DFT results

ordered Cu5Sn0.5Ge0.5 (space group C2/m), P = 1.5 GPa
functional: LDA (VWN)
computed VBM–CBM gap: 0.0 eV

Ag2AuSbTe4 (space group I-42m)
functional: PET-OMAD-S (machine-learned potential)
average volume per atom: 32 Å³ per atom

Ag2CdZn3AlGaS8 (space group P1)
functional: HSE06+BSE
refractive index n at 589 nm with electron-hole interaction: 2.671

CsTlCu2Br4 (space group I222)
functional: DFT (r2SCAN)
average volume per atom: 35 Å³ per atom

tetragonal GeO2, +1.6% [001] uniaxial strain
functional: DFT-LDA
average volume per atom: 9 Å³ per atom
lab value: unstrained GeO2 (P42/mnm): volume = 9.20 Å³/atom (diffraction)

TaZrN2 (space group Pmc21)
functional: DFT (r2SCAN)
average volume per atom: 14 Å³ per atom

Cd5ZnS4Se2 (space group Pmm2)
functional: WC
directionally averaged hole effective mass (harmonic mean): 0.252 m0

SrPb2O2Cl2 (space group C2/m)
functional: DFT-LDA
remark: doubtful
directionally averaged hole effective mass (harmonic mean): 2.466 m0

CsTlTiF6 (space group P312), in the CsTlZrF6 lattice
functional: B3PW91
computed VBM–CBM gap: 6.0 eV

Ga3PSb2 (space group P3m1), P = 2 GPa
functional: mBEEF
density of states within about 0.2 eV of the Fermi energy: 0.026 states/eV per atom

Zr2Ru3IrSi3 (space group Amm2)
functional: DFT (PBEsol)
average volume per atom: 15 Å³ per atom

hexagonal Mg3BN3, (10-10) biaxial strain, ε = +0.8%
functional: PET-OMat-S (machine-learned potential)
strain energy E_s: 0.912 meV/atom
average in-plane stress (tensile positive): 1.401 GPa

In6TeS5 (space group Cm)
functional: rVV10
remark: doubtful: the gap is so narrow that the bands may be inverted
CBM effective mass: 0.08 m0

CoNb (space group P4/mmm)
functional: SOGGA
computed VBM–CBM gap: 0.0 eV

YTi2Mn3 (space group P4/mmm)
functional: PBEsol+DMFT
maximum dynamically screened moment of a d shell in the paramagnetic state: 2.618 μ_B
largest instantaneous d-shell magnetic moment: 3.074 μ_B

LiNbO3-type ZnGeO3 (space group R3c), +1.8% shear strain between [1-100] and [11-20]
functional: DFT (PBEsol)
strain energy E_s: 1.091 meV/atom
shearing stress (τ): 2.032 GPa

Na2ScO6Cl (space group R-3)
functional: SOGGA
Θ_D (elastic): 715.3 K

WTa2Pt (space group P4/mmm)
functional: DFT-LDA
elastic stiffness constant C13: 249.7 GPa
elastic stiffness constant C33: 349.6 GPa
elastic stiffness constant C44: 114.6 GPa
polycrystalline Poisson's ratio ν (Hill average): 0.357
isotropic aggregate V_P: 4.553 km/s
transverse elastic wave velocity in the polycrystal: 2.149 km/s

TiZr2Pt (space group Ama2)
functional: DFT (r2SCAN)
mass per unit volume: 9.422 g/cm3
average nearest-neighbor distance: 2.703 angstrom
a-axis length: 5.358 angstrom
b-axis lattice constant: 7.516 angstrom
c: 7.447 angstrom
avg. NN distance at the Zr site (14 neighbors): 3.091 angstrom

Ta2Nb2S7Se (space group P3m1)
functional: rev-vdW-DF2
density of states within about 0.4 eV of the Fermi energy: 0.501 states/eV per atom

ZrAuIn (space group P63mc)
functional: DFT (r2SCAN)
density of states within about 0.2 eV of the Fermi energy: 0.272 states/eV per atom

ordered Mg0.5Zn0.5Se (space group P3m1)
functional: HLE17
CBM effective mass: 0.20 m0

MgAl2S4 (space group R-3m)
functional: MACE-MPA-0+D3(BJ) (machine-learned potential)
remark: without LO-TO splitting
highest phonon wavenumber at q = 0 (without LO–TO splitting): 565 cm⁻¹

Pd7Au (space group Fm-3m)
functional: DFT (r2SCAN)
computed VBM–CBM gap: 0.0 eV